First-principles data

HSEsol run on Ti4Mn4Co4SnGe3 (P-43m) (remark: doubtful: it includes the strain energy of another functional's geometry) finished: energy of mixing from TiMnCoGe and TiMnCoSn in the F-43m structure = 17.49 meV/atom
HSE06 run on Mg4Pd2Ag3 (P-3m1), Zn substituting for Mg (next to 7 Ag, 4 Mg and 3 Pd), 1 in 16 finished: substitution energy = 0.28 eV
PET-MAD-S 1.6+D3(BJ) (machine-learned potential) run on tetragonal FrRb₂TaTe₄ (I4̄2m) finished: energy of formation = -0.95 eV per atom
BEEF-vdW run on monoclinic Nb₃W₃Mo (Cm), substitutional chromium on the tungsten site (Cr(W)) (site 1 of 3), substitution level 1/12 finished: density of states within about 0.4 eV of the Fermi level = 0.643 states/eV per atom
HSE06 run on Fe2CoNi3 (P-3m1), (11-20) surface, 3.7 Å film (remark: doubtful: the cells may be in different spin or electronic states, so their differences needn't come from the stated change) finished: net moment = 1.84 μB per atom
r2SCAN run on tetragonal WSiO₄ (I4̄m2) finished: volume = 10.7 Å³ per atom
HISS run on tetragonal Mg₄CuGa (I422), substitutional silver on the magnesium site (Ag(Mg)), substitution level 1/16 finished: density of states within about 0.4 eV of the Fermi level = 0.298 states/eV per atom
r²SCAN0 run on rhombohedral HfNiSi (R3̄m), neutral hafnium on the nickel site (Hf(Ni)) (7-fold site), cell size N_atoms = 36 (remark: doubtful) finished: calculated widest gap near the Fermi level = 0.894 eV, calculated gap between filled and empty levels = 0.894 eV
HSE06 run on spinel GeCu₂O₄ finished: calculated widest gap near the Fermi level = 3.186 eV, calculated gap between filled and empty levels = 3.186 eV, largest spin moment on one atom = 0.762 μB [experiment: ordered moment = 0.89 μB (for Cu, 2 K, neutron powder diffraction)]
r2SCAN run on Sr2PdZn (R3m), neutral Zn interstitial, 28-atom cell, from the pure elements finished: defect formation energy = 0.09 eV
r2SCAN run on monoclinic CrPS₃Te (C2/m), freestanding sheet, number of layers: 2 (remark: doubtful) finished: hole mass (harmonic mean over directions) = 1.359 m_e
WC run on L10 VRh(1 0 1) slab, d_slab = 8.7 Å (remark: doubtful: it includes the strain energy of another functional's geometry) finished: surface energy = 2.57 J/m²
SevenNet-l3i5 (machine-learned potential) run on cubic Mn₂CoAl (F4̄3m), substitutional arsenic on the cobalt site (As(Co)), substitution level 1/8 finished: substitution energy = 1.59 eV
HSE06 run on AlB2-type YB2 (P6/mmm) finished: density of states within about 0.4 eV of the Fermi level = 0.237 states/eV per atom
r2SCAN run on Ti₂CSi MAX phase, neutral carbon interstitial (Cᵢ), cell size N_atoms = 32 finished: largest shift of a host atom = 0.098 Å
HSE06 run on cubic CuBC₄N₄ (P4̄3m), substitutional gallium on the nitrogen site (Ga(N)), substitution level 1/16 finished: lattice constant a = 5.516 Å, mean distance from the doped site to its nearest neighbour = 1.901 Å, change in volume per atom = 4.225 %
rVV10 run on trigonal Hf₂Ta₂S₅Se₃ (P3m1), neutral selenium vacancy (V(Se)) (site 1 of 3), 36-atom supercell, referenced to the pure elements (remark: doubtful: the cell's symmetry or starting geometry may have kept it from a lower structure) finished: defect formation energy = 3.21 eV
r2SCAN run on tetragonal NiAu₄Zn₃ (P4/mmm), neutral gold vacancy (V(Au)) (next to 6 Au, 4 Ni and 4 Zn), cell size N_atoms = 32 finished: density of states within about 0.4 eV of the Fermi level = 0.444 states/eV per atom
TM run on hexagonal Hf₃B₂Bi (P6₃/mmc), neutral nitrogen at an interstitial site (Nᵢ), 36-atom supercell, referenced to the pure elements (remark: doubtful: it includes the strain energy of another functional's geometry) finished: defect formation energy = -1.03 eV
r2SCAN run on tetragonal IrIn₂(1 0 1) slab (I4/mcm), d_slab = 4.3 Å finished: work function = 4.11 eV
r2SCAN run on ferrous pseudobrookite (FeTi₂O₅), (0 0 1) slab, d_slab = 10.0 Å finished: calculated band gap = 0.50 eV
LDA run on cubic TaMn₄Rh (F4̄3m) (remark: doubtful: the average over energy may be far from the value at the Fermi level itself, and can even change the other way) finished: density of states within about 0.4 eV of the Fermi level = 1.370 states/eV per atom
WC run on cubic K₂GeF₆(1 1 0) slab (Fm3̄m), d_slab = 8.7 Å finished: ionization potential = 8.32 eV
HSE06 run on Zr2SiGeO8 (I-4m2) finished: calculated band gap = 6.53 eV
AM05 run on monoclinic Ga₅As₄Sb (Cm) finished: calculated gap between filled and empty levels = 0.000 eV
LDA run on Al2BPAs2 (P3m1) finished: calculated smallest direct gap = 0.346 eV
PBEsol run on monoclinic Sr₄SSe₃ (P2/c), neutral strontium vacancy (V(Sr)) (next to 2 S and 4 Se), cell size N_atoms = 32 (remark: doubtful: the moment doesn't fit the electron count, so bands are partly filled on this k-mesh) finished: net spin moment of the cell = 1.055 μB, largest spin moment on one atom = 0.157 μB
PBEsol run on CaCuBi, (110) thin film, thickness of about 9 Å, with substitution of the outermost Ca by Sr finished: work function = 2.75 eV
r2SCAN run on tetragonal Ta₄CrFe₃ (P4/mmm), neutral tantalum vacancy (V(Ta)) (next to 8 Fe), cell size N_atoms = 32 finished: mean outward shift of the defect site's first shell of neighbours = -0.046 Å, largest shift of a host atom = 0.081 Å
HSE12 run on monoclinic MgV₂Cl₆ (C2/m), freestanding sheet, thickness 1 layer (remark: not the ground state; doubtful) finished: hole mass (harmonic mean over directions) = 4.608 m_e
PBEsol+DMFT run on L10 NbIr, substitutional aluminum on the niobium site (Al(Nb)), 12.5% Al substitution finished: largest lasting moment of a d shell in the paramagnet = 0.075 μB, largest instantaneous moment of a d shell = 1.713 μB
r2SCAN run on orthorhombic MgRhIn₂ (Cmcm), neutral indium vacancy (V(In)), cell size N_atoms = 24 finished: mean outward shift of the defect site's first shell of neighbours = -0.209 Å, largest shift of a host atom = 1.501 Å